Simulation summary

stannite Cu2CdGeS4
functional: hybrid DFT (HSE06)
calculated band-gap energy: 1.60 eV
measured: Cu2CdGeS4 (Pmn21): band gap = 2.04 eV (powder, external quantum efficiency edge)

Te2O5 (space group P2_1)
functional: DD-r2SCANH with spin-orbit coupling
calculated band-gap energy: 4.03 eV

Bi4SiTe7 (space group P-3m1)
functional: hybrid DFT (HSE06)
remark: without spin-orbit coupling
calculated band-gap energy: 0.97 eV

ordered Mg0.75Hg0.25Te (space group P-43m)
functional: DD-RSH-CAM with spin-orbit coupling
calculated band-gap energy: 2.23 eV

Ba3In2O6 (space group I4/mmm)
functional: r2SCANh
calculated band-gap energy: 2.04 eV
measured: band gap = 2.8 eV (tetragonal, powder)

chalcopyrite CuAlS2 (space group I-42d)
functional: DD-RSH-CAM with spin-orbit coupling
calculated band-gap energy: 4.01 eV
measured: band gap = 3.49 eV (chalcopyrite, 300 K, direct, electroreflectance)

Ag2CdSiSeS3 (space group Cm)
functional: HSE06 with spin-orbit coupling
calculated band-gap energy: 1.89 eV

NbAs3O8 (space group Pc)
functional: hybrid DFT (HSE06)
calculated band-gap energy: 3.33 eV

AgTe5 (space group Cmcm)
functional: hybrid DFT (HSE06)
calculated band-gap energy: 0.00 eV

BaLaCuTe3 (space group Pnma)
functional: HSEsol
calculated band-gap energy: 1.28 eV

YSbO4 (space group P-1)
functional: DD-r2SCANH with spin-orbit coupling
calculated band-gap energy: 5.45 eV

AgBi2Se3Cl (space group P2_1/m)
functional: hybrid DFT (HSE06)
calculated band-gap energy: 1.10 eV

hexagonal YGaO3 (space group P6_3cm)
functional: DD-RSH-CAM with spin-orbit coupling
calculated band-gap energy: 6.07 eV

Er3ScS6 (space group P2_1/m)
functional: hybrid DFT (HSE06)
remark: 4f levels left out
calculated band-gap energy: 1.78 eV

ordered BeSiSb1.5P0.5 (space group C2)
functional: an optimally tuned hybrid with spin-orbit coupling
calculated band-gap energy: 0.98 eV

Ca3Ni6RuB2 (space group Cm)
functional: DFT (r2SCAN)
calculated band-gap energy: 0.00 eV

Rb4MgCl6 (space group R-3c)
functional: hybrid DFT (HSE06)
calculated band-gap energy: 6.24 eV

Sr8Bi5Cl (space group I-4)
functional: hybrid DFT (HSE06)
calculated band-gap energy: 0.90 eV

Mg3Se2S (space group Cc)
functional: hybrid DFT (HSE06)
calculated band-gap energy: 3.80 eV

RbK2TbV2O8 (space group P-3m1)
functional: hybrid DFT (HSE06)
remark: 4f levels left out
calculated band-gap energy: 4.97 eV

Sc3InSe6 (space group R3)
functional: hybrid DFT (HSE06)
calculated band-gap energy: 1.70 eV

Sb2SiO5 (space group Cmc2_1)
functional: hybrid DFT (HSE06)
calculated band-gap energy: 4.37 eV

ZrB (space group R-3m)
functional: optB86b-vdW
calculated band-gap energy: 0.00 eV
measured: ZrB (cubic, Fm-3m): band gap = 0 eV (a metal, no gap)

TaNb2Mo2 (space group Cmcm)
functional: DFT (r2SCAN)
calculated band-gap energy: 0.00 eV

BaPbCl2F2 (space group P4/nmm)
functional: r2SCAN+rVV10
calculated band-gap energy: 4.73 eV

ZrTi3N (space group Cmcm)
functional: DFT (r2SCAN)
calculated band-gap energy: 0.00 eV

NaCd2InTe4 (space group I-42m)
functional: hybrid DFT (HSE06)
calculated band-gap energy: 1.68 eV

Cu2MgSiS4 (space group I-42m)
functional: hybrid DFT (HSE06)
calculated band-gap energy: 2.98 eV
measured: Cu2MgSiS4 (orthorhombic, Pmn21): band gap = 3.2 eV

As2Se3 (space group R-3m)
functional: HSE06+D3
calculated band-gap energy: 0.59 eV
measured: As2Se3 (amorphous): optical gap = 1.76 eV (Tauc plot)

SrHf(BO3)2 (space group R-3)
functional: DFT (r2SCAN)
calculated band-gap energy: 5.87 eV

Pr2PdO4 (space group I4/mmm)
functional: hybrid DFT (HSE06)
remark: 4f levels left out
calculated band-gap energy: 0.57 eV

Y6FeSi2S14 (space group P3)
functional: hybrid DFT (HSE06)
calculated band-gap energy: 2.54 eV